DFT results

r2SCAN run on CrIr3 (space group Pm-3m, no. 221) finished: length of lattice vector a = 3.806 Å, ρ = 18.94 g/cm3, average nearest-neighbor distance = 2.691 Å; vs observed: a = 3.801 Å (α', ordered Cu3Au type)
MEAM (force field) run on AlN (space group Fm-3m), -0.8% uniaxial strain along [111] finished: mean atomic volume = 8.5 Å^3/atom; vs observed: unstrained AlN (P63mc): volume = 10.43 Å³/atom (diffraction)
HSE06 run on LiHg2BSe4 (space group I-4, no. 82), -1.5% biaxial strain in the (001) plane finished: calculated E_g^dir = 1.721 eV, ΔE vs. the undeformed cell = 2.463 meV per atom, avg. in-plane stress (+ = tension) = -1.168 GPa
LDA run on Rb2SeI6 (space group Fm-3m, no. 225) (remark: without LO-TO splitting) finished: highest optical phonon frequency at Γ = 195 cm⁻¹
r2SCAN run on In2GaNAs2 (space group P3m1) finished: mean atomic volume = 21.9 Å^3/atom
DD-RSH-CAM run on Y2LuAlS6 (space group R3, no. 146) finished: calculated E_g = 3.57 eV
SCAN+rVV10 run on LaMn2Al2C (space group P4/mmm, no. 123) (remark: doubtful) finished: mean atomic volume = 16.1 Å^3/atom
PBEsol+SOC run on RbKAu2SeS (space group Amm2, no. 38) finished: m_e* = 0.43 mₑ
r2SCAN run on BeZn4S3Te2 (space group R3m, no. 160) finished: mean atomic volume = 22.0 Å^3/atom
PBEsol run on CsAgTe (space group P63/mmc, no. 194) finished: orientationally averaged effective hole mass (harmonic average) = 0.128 mₑ, G_H = 15.07 GPa, Hill Young's modulus E_H = 38.10 GPa, C11 = 64.96 GPa, C12 = 29.68 GPa
RS-DDH run on α-gallium oxide, +4.5% uniaxial strain along [1-100], other dimensions held finished: calculated E_g^dir = 4.825 eV; vs observed: unstrained Ga2O3 (α (corundum), R-3c): smallest direct gap = 5.3 eV
HISS run on SrAgSi (space group P63/mmc, no. 194) finished: B_0 = 53 GPa
r2SCAN run on LaYH4 (space group P4/mmm, no. 123), 1 + 1 superlattice finished: electrical resistivity at 300 K = 24.7 micro-ohm cm
PET-OMat-S (machine-learned potential) run on Ta3Cr2 (space group R-3m) finished: G_H = 54.84 GPa, Hill Young's modulus E_H = 150.9 GPa, C11 = 267.4 GPa, C12 = 172.0 GPa, C13 = 173.6 GPa, C33 = 251.5 GPa
PET-OMAD-S+D3(BJ) (machine-learned potential) run on Cs2SrZn2S4 (space group C2/m, no. 12) finished: formation enthalpy = -1.41 eV/atom
r²SCAN+D3(BJ) run on Sc2SiGeSe6 (space group R3, no. 146) finished: m_e* = 0.91 mₑ
r2SCAN run on BaMgAu2V2O8 (space group P-3, no. 147), on the lattice of BaMgAg2V2O8 finished: calculated E_g^dir = 2.536 eV
PBEsol run on ZrRuCoSi2 (space group I-4m2, no. 119) finished: mean atomic volume = 14.3 Å^3/atom
rev-vdW-DF2 run on cubic potassium tantalate, -1% uniaxial strain along [111] finished: calculated E_g = 2.12 eV; vs observed: unstrained KTaO3 (perovskite, Pm-3m): band gap = 3.5 eV (approximate)
mBJ run on LiLuNiSn (space group F-43m, no. 216) finished: orientationally averaged effective hole mass (harmonic average) = 0.242 mₑ
MACE-MPA-0 (machine-learned potential) run on La4Pd3O8 (space group I4/mmm, no. 139), -0.8% biaxial strain in the (001) plane (remark: without LO-TO splitting) finished: highest optical phonon frequency at Γ = 573 cm⁻¹
r2SCAN run on Hf2RuPd (space group P4/mmm) finished: bulk resistivity × MFP, basal plane = 11.19 10⁻¹⁶ Ω m², ρλ along the c-axis = 6.977 10⁻¹⁶ Ω m²
HSE06 run on Hg2CdSeTe2 (space group Cm) finished: calculated E_g = 0.29 eV
r²SCAN+D3(BJ)-ATM run on CdSnZn2Te4 (space group I-4, no. 82), -1.5% uniaxial strain along [001] finished: mean atomic volume = 33.5 Å^3/atom
MACE-MPA-0 (machine-learned potential) run on strontium orthosilicate (Sr2SiO4) (space group I4/mmm, no. 139) finished: mean atomic volume = 12.4 Å^3/atom
PBEsol run on EuSb2O4I (space group P4/mmm, no. 123) finished: transverse acoustic velocity v_T in polycrystalline form = 2.421 km s⁻¹, θ_D from elastic constants = 310.5 K
r²SCAN+D3(BJ) run on zinc-blende ZnSe (space group F-43m, no. 216), +1.5% uniaxial strain along [110] finished: mean atomic volume = 22.3 Å^3/atom; vs observed: unstrained ZnSe (F-43m): volume = 22.55 Å³/atom (diffraction)
r2SCAN run on CoPt5Ni2 (space group I4/mmm, no. 139) finished: DOS within ~0.4 eV of E_F = 0.837 states/eV per atom, spin polarization ratio near the Fermi energy = -39.09 %, highest Gamma-point phonon wavenumber of the calculated cell = 235.5 cm⁻¹, largest on-site spin moment = 2.278 Bohr magnetons, ΔH_mix relative to Co3Ni (Pm-3m) and Pt3Ni (Pm-3m) = -49.65 meV per atom
r2SCAN run on beryllium peroxide (BeO2) (space group Pa-3, no. 205) finished: lowest zone-centre optic mode frequency (negative when imaginary) = 353.1 cm⁻¹, mean electronic dielectric constant ε_∞ = 3.520, static refractive index n(0) averaged over directions = 1.876, refractive index difference n_e − n_o = 0.000
HSE06 run on K6B2AsP3 (space group P1) finished: calculated E_g = 2.31 eV
RPA@r²SCAN run on ScTiV2P2 (space group I4mm, no. 107) finished: formation enthalpy = -1.09 eV/atom
PBEsol run on Pb2Ge3C (space group Cm) finished: lowest zone-centre optic mode frequency (negative when imaginary) = 38.11 cm⁻¹